Computed values

Crystal; Space group; System; Method; Remark; Result; experiment
tetragonal NaTaF6; P4_2/mcm, tetragonal; +4.5% shear, axes [001] and [110]; HSE06+BSE; -; "binding energy of the lowest Q = 0 exciton 3.888 eV; lowest bright exciton energy 5.823 eV; index of refraction n at a wavelength of 589 nm accounting for electron-hole attraction 1.528"; -
tetragonal K2ZrBr5Cl; I4mm, tetragonal; -; HSE06 hybrid DFT; -; "volumetric mass density 3.285 g/cm³; mean nearest-neighbour distance 2.837 Å; length of lattice vector a 7.622 Å; c-axis lattice parameter 10.52 Å; avg. NN distance at the K site (12 neighbors) 3.781 Å"; -
As5P; -; two-dimensional structure, +3% in-plane biaxial strain; DFT-LDA; doubtful; E_vac − E_CBM 4.31 eV; -
tetragonal CeFeSi; P4/nmm, tetragonal; (001) biaxial strain, ε = +1.5%; GGA-PBEsol; -; "DOS within ~0.2 eV of EF 1.770 states/eV per atom; spin polarization ratio near the Fermi energy 33.77 %; maximum atom-resolved spin moment 0.215 μB; elastic strain energy 5.950 meV atom⁻¹; average in-plane normal stress (+ tensile, − compressive) 3.590 GPa"; -
orthorhombic Zn4SSe3; Pmn2_1, orthorhombic; -; CAM-B3LYP; -; computed energy gap 5.22 eV; -
monoclinic K2Ti4O9; C2/m, monoclinic; -1.2% uniaxial strain parallel to [010]; SevenNet-l3i5 (machine-learned potential); -; mean atomic volume 13.8 Å3/atom; -
monoclinic BiSeBr; P2_1/m, monoclinic; using the BiSeCl cell parameters; HSE06+D3; -; computed lowest direct bandgap 2.144 eV; BiSeBr (Pnma): smallest direct gap 1.54 eV (film, room-temperature photoluminescence peak)
rhombohedral CdMg3S3Te; R3m, rhombohedral; -; N12; -; effective mass of electrons 0.26 m_0; -